* AgNi2Sn (space group P4/mmm, #123): PET-OMat-S (machine-learned potential) (remark: without LO-TO splitting) highest zone-center phonon frequency 210 cm⁻¹
* CdTe, shear strain of +4.5% between the [001] and [110] directions: HSE (remark: without LO-TO splitting) highest zone-center phonon frequency 138 cm⁻¹ [experiment: unstrained CdTe (F-43m): highest zone-centre phonon = 141 cm⁻¹ (Raman scattering)]